Task: estimate the HISS result for a (1 0 1)-oriented surface of tetragonal MgPd5Ag4 (P4/mmm) (12.3 Å thick film).
Answer: calculated VBM–CBM gap 0.0 eV

Task: estimate the r2SCAN meta-GGA result for a (111) film of titanium trialuminide (TiAl3) (t ≈ 11 Å, outermost Al atoms replaced with Co).
Answer: calculated VBM–CBM gap 0.0 eV

Task: estimate the sX-LDA result for scheelite scandium vanadate.
Answer: calculated VBM–CBM gap 4.1 eV
Measurements on ScVO4 (I41/amd) find an optical gap of 3.49 eV (77 K, lowest band of the luminescence excitation spectrum).

Task: estimate the r2SCAN meta-GGA result for a (0 0 1)-oriented surface of orthorhombic BaCu2S2 (10.2 Å thick film).
Answer: calculated VBM–CBM gap 0.8 eV
As measured, bulk BaCu2S2 (α, Pnma) has a band gap of 2.3 eV.

Q: What does BEEF-vdW give for a (1 1 0)-oriented surface of tetragonal Pd5Zn4Al (P4/mmm) (4.4 Å thick film)?
A: The calculated VBM–CBM gap is 0.0 eV.

Q: What does HSE06 hybrid DFT give for Na5InO4 (Pmmn)?
A: The calculated VBM–CBM gap is 3.3 eV.

Q: What does r2SCAN+SOC give for a (1 0 0)-oriented surface of orthorhombic SrLa5Au6 (Cmmm) (7.9 Å thick film)?
A: The calculated VBM–CBM gap is 0.0 eV.

Q: What does HSE06 hybrid DFT give for triclinic Hg2Zn3CdS2Se4 (P1)?
A: The calculated VBM–CBM gap is 1.3 eV.

Task: estimate the HSE06 hybrid DFT result for the (100) surface of YVO3 (Pnma) (5.6 Å film).
Answer: calculated VBM–CBM gap 2.4 eV
When bulk YVO3 (orthorhombic perovskite, G-type spin and C-type orbital order, Pnma) is measured, the band gap is 1.5 eV (single crystal, 10 K, reflectivity with Kramers-Kronig analysis).

Task: estimate the HISS result for a (0 0 1)-oriented surface of tetragonal Li2Cu2TiS4 (I-42m) (22.5 Å thick film).
Answer: calculated VBM–CBM gap 3.1 eV

Task: estimate the HISS result for a (11-20)-oriented surface of hexagonal BaCeN2 (P63/mmc) (3.6 Å thick film).
Answer: calculated VBM–CBM gap 1.4 eV

Task: estimate the DFT (PBEsol) result for a (0 1 0)-oriented surface of monoclinic Hf2NbVN4 (Cm) (6.2 Å thick film).
Answer: calculated VBM–CBM gap 0.0 eV

Q: What does r2SCAN+rVV10 give for a (1 1 0)-oriented surface of tetragonal TiNi2Cu (P4/mmm) (6.4 Å thick film)?
A: The calculated VBM–CBM gap is 0.0 eV.

Q: What does r2SCAN+rVV10 give for a (10-10)-oriented surface of trigonal Ni2AgIn (P-3m1) (10.2 Å thick film)?
A: The calculated VBM–CBM gap is 0.0 eV.

Q: What does HSE06+D3 give for a sheet of monoclinic Sb2SeTe2 (P21/m) (2 layers thick)?
A: The calculated VBM–CBM gap is 0.8 eV.
In experiments on bulk Sb2SeTe2 (alloy, R-3m), the band gap is 0.38 eV (4.2 K, infrared transmission).

Task: estimate the HSE06 hybrid DFT result for a (0 0 1)-oriented surface of orthorhombic TaNb3O8 (Immm) (10.5 Å thick film).
Answer: calculated VBM–CBM gap 0.0 eV

Q: What does HSE06 hybrid DFT give for a (110) film of HfIrSn (t ≈ 9 Å, outermost Ir atoms replaced with Ru)?
A: The calculated VBM–CBM gap is 0.0 eV.

Task: estimate the BEEF-vdW result for a (1 1 0)-oriented surface of orthorhombic LaY3In2 (Pmc21) (4.7 Å thick film).
Answer: calculated VBM–CBM gap 0.0 eV

Task: estimate the HISS result for orthorhombic silicon diphosphide (Pnma).
Answer: calculated VBM–CBM gap 2.3 eV
In experiments on SiP2 (Pnma), the optical gap is 2.06 eV (5.5 K, A-exciton photoluminescence).

Task: estimate the HSE06 hybrid DFT result for a (11-20)-oriented surface of trigonal Hf3TiAs4 (P3m1) (5.6 Å thick film).
Answer: calculated VBM–CBM gap 0.0 eV

Q: What does DFT (PBEsol) give for monoclinic Nb3Mo2CrN6 (C2/m) (remark: not the ground state; doubtful)?
A: The calculated VBM–CBM gap is 0.0 eV.

Task: estimate the mBEEF result for a (1 0 0)-oriented surface of tetragonal TaSiP (P4/nmm) (5.1 Å thick film).
Answer: calculated VBM–CBM gap 0.0 eV

Task: estimate the DFT (PBEsol) result for a (0 1 0)-oriented surface of orthorhombic ScZr2P (Cmcm) (10.4 Å thick film).
Answer: calculated VBM–CBM gap 0.0 eV

Q: What does r2SCAN+D3(BJ) give for wurtzite gallium phosphide?
A: The calculated VBM–CBM gap is 1.7 eV.
Experiment gives GaP (P63mc) a band gap of 2.19 eV (nanostructure, film, 10 K, photoluminescence excitation).